r²SCAN gives monoclinic As3 Mn2 O12 Pr1 [No. 15] (remark: 4f moments left out) a largest local moment of 3.27 μB, a saturation magnetization of 0.37 T and a min(E$_{non}$-FM) − E$_{FM}$ of 2 meV per magnetic atom.

r2SCAN+U predicts that NiCrO2 [R-3m] has a largest local moment of 2.46 μB, a saturation magnetization of 0.54 T, an abs(P(E$_{F}$)) of 100 % and a min(E$_{non}$-FM) − E$_{FM}$ of -18 meV per magnetic atom.

r²SCAN gives tetragonal Cu2 Fe1 Ru1 S4 [No. 121] a largest local moment of 3.15 μB, a saturation magnetization of 0.00 T, an abs(P(E$_{F}$)) of 0.0 % and a min(E$_{non}$-FM) − E$_{FM}$ of -4 meV per magnetic atom.

r²SCAN gives cubic Al1 Mn4 Zn3 [No. 229] a largest local moment of 3.73 μB, a saturation magnetization of 1.50 T, an abs(P(E$_{F}$)) of 42 % and a min(E$_{non}$-FM) − E$_{FM}$ of 29.2 meV per magnetic atom.

r²SCAN gives tetragonal Cr1 O6 Os1 Sn1 [No. 102] a largest local moment of 2.31 μB, a saturation magnetization of 0.00 T and a min(E$_{non}$-FM) − E$_{FM}$ of -51 meV per magnetic atom.

r²SCAN gives orthorhombic Co1 O4 Rh1 [No. 43] a largest local moment of 0.49 μB, a saturation magnetization of 0.40 T, an abs(P(E$_{F}$)) of 9 % and a min(E$_{non}$-FM) − E$_{FM}$ of 5 meV per magnetic atom.

PBE predicts that tetragonal Co4 In1 Mn2 Sb1 [No. 123] has a largest local moment of 3.22 μB, a saturation magnetization of 1.09 T, an abs(P(E$_{F}$)) of 75 % and a min(E$_{non}$-FM) − E$_{FM}$ of 121 meV per magnetic atom.

r²SCAN predicts that calcite-type manganese carbonate has a largest local moment of 4.26 μB, a saturation magnetization of 0.00 T and a min(E$_{non}$-FM) − E$_{FM}$ of -20.4 meV per magnetic atom. Experiment gives it an ordered moment of 5 μB (calcite, for Mn).

r²SCAN predicts that cubic Fe1 Mo1 O6 Ra2 [No. 225] has a largest local moment of 3.73 μB, a saturation magnetization of 0.34 T and an abs(P(E$_{F}$)) of 100 %.

r2SCAN+rVV10 gives tetragonal Br2 Cl1 Cu1 K1 [No. 140] (remark: the magnetic order is undecided) a largest local moment of 0.25 μB, a saturation magnetization of 0.00 T, an abs(P(E$_{F}$)) of 0.0 % and a min(E$_{non}$-FM) − E$_{FM}$ of -2.2 meV per magnetic atom.

r²SCAN gives orthorhombic Ce2 Rh3 Si5 [No. 72] a largest local moment of 0.70 μB, a saturation magnetization of 0.00 T, an abs(P(E$_{F}$)) of 0.0 % and a min(E$_{non}$-FM) − E$_{FM}$ of -19 meV per magnetic atom.

r2SCAN+rVV10 predicts that monoclinic O4 Ta1 V1 [No. 14] has a largest local moment of 1.51 μB, a saturation magnetization of 0.00 T and a min(E$_{non}$-FM) − E$_{FM}$ of -5 meV per magnetic atom.

r²SCAN predicts that SrFe2P2 [I4/mmm] has a largest local moment of 2.43 μB, a saturation magnetization of 0.00 T, an abs(P(E$_{F}$)) of 0.0 % and a min(E$_{non}$-FM) − E$_{FM}$ of -169 meV per magnetic atom.

HSE06 predicts that CoF3 [C2/c] has a largest local moment of 3.17 μB, a saturation magnetization of 0.00 T and a min(E$_{non}$-FM) − E$_{FM}$ of -135 meV per magnetic atom. In the lab, CoF3 (rhombohedral VF3 type, R-3c) shows an ordered moment of 4.4 μB (for Co, neutron diffraction).

r2SCAN+rVV10 gives orthorhombic Fe2 O5 Sr2 [No. 46] a largest local moment of 3.75 μB, a saturation magnetization of 0.00 T and a min(E$_{non}$-FM) − E$_{FM}$ of -300 meV per magnetic atom. In the lab, Fe2 O5 Sr2 (Pnma) shows an ordered moment of 4.5 μB (for Fe, 77 K).

r2SCAN+rVV10 predicts that hexagonal Cr1 Cs1 F4 [No. 189] has a largest local moment of 2.33 μB, a saturation magnetization of 0.00 T and a min(E$_{non}$-FM) − E$_{FM}$ of -22 meV per magnetic atom.

r2SCAN+U predicts that NiMnF6 [Pn-3] has a largest local moment of 2.57 μB, a saturation magnetization of 0.60 T and a min(E$_{non}$-FM) − E$_{FM}$ of 11 meV per magnetic atom. As measured, NiMnF6 (LiSbF6 type, R-3) has a saturation moment per atom of 0.569 μB (4.2 K, magnetization vs 1/H).

PBE predicts that tetragonal Gd2 Hf1 O4 Pt1 [No. 123] has a largest local moment of 6.75 μB, a saturation magnetization of 0.00 T, an abs(P(E$_{F}$)) of 0.0 % and a min(E$_{non}$-FM) − E$_{FM}$ of -2 meV per magnetic atom.

r²SCAN predicts that hulsite (Fe$_{3}$O$_{2}$(BO$_{3}$)) has a largest local moment of 3.69 μB, a saturation magnetization of 0.57 T, an abs(P(E$_{F}$)) of 1 % and a min(E$_{non}$-FM) − E$_{FM}$ of -64 meV per magnetic atom. Measurements on Fe3O2(BO3) (low-temperature charge-ordered ludwigite, doubled c, Pnma) find an ordered moment of 4 μB (for Fe, 10 K, neutron powder diffraction).

r2SCAN+U gives monoclinic Fe1 O5 P1 V1 [No. 15] a largest local moment of 3.50 μB.

PBE gives Fe2CoPd [Fm-3m] a largest local moment of 2.97 μB, a saturation magnetization of 1.80 T, an abs(P(E$_{F}$)) of 82 % and a min(E$_{non}$-FM) − E$_{FM}$ of 109 meV per magnetic atom.

r2SCAN+U predicts that monoclinic Al3 Cr1 H2 O7 [No. 9] (remark: the magnetic order is undecided) has a largest local moment of 2.46 μB, a saturation magnetization of 0.34 T and a min(E$_{non}$-FM) − E$_{FM}$ of 0.0 meV per magnetic atom.

r²SCAN gives half-Heusler MnPdSb a largest local moment of 4.18 μB, a saturation magnetization of 0.82 T, an abs(P(E$_{F}$)) of 37 % and a min(E$_{non}$-FM) − E$_{FM}$ of 110 meV per magnetic atom. As measured, it has an ordered moment of 3.95 μB (for Mn, XMCD sum rules) and a saturation moment per atom of 1.32 μB (C1b).

r²SCAN gives tetragonal Fe2 O6 W1 [No. 136] a largest local moment of 3.84 μB, a saturation magnetization of 0.00 T and a min(E$_{non}$-FM) − E$_{FM}$ of -158 meV per magnetic atom.